We ran EAM (force field) on TaPt$_{2}$Ni in #139 (remark: doubtful: it relaxed to a cell whose proportions differ from the given one's by over 8%) and found that its modulus of rigidity (Hill average) is 49.92 GPa, its Young's modulus (Voigt–Reuss–Hill average) is 138.9 GPa, its relative energy E$_{rel}$ (reference: Pmmn structure) is 9.22 meV per atom, its Voigt-Reuss-Hill Poisson ratio ν$_{VRH}$ is 0.391, its longitudinal wave speed c$_{L}$ in a polycrystal is 3.931 km/s and its v$_{t}$ (polycrystal) is 1.661 km/s. When TlAg2BiCl6 in R-3 is calculated with DFT (PBEsol), the formation energy per atom is -0.8 eV atom⁻¹. When L12 TiIr3 in Pm-3m (at 2 GPa) is calculated with hybrid DFT (HSE06), the cell volume per atom is 14 Å3/atom. In experiments on TiIr3 (Pm-3m) at ambient pressure, the volume is 14.21 Å³/atom (diffraction). We ran SCAN+rVV10 on Kr in P63/mmc and found that its calculated band gap is 8.0 eV. Experiment gives Kr (solid) a band gap of 11.6 eV (ionization to conduction band bottom).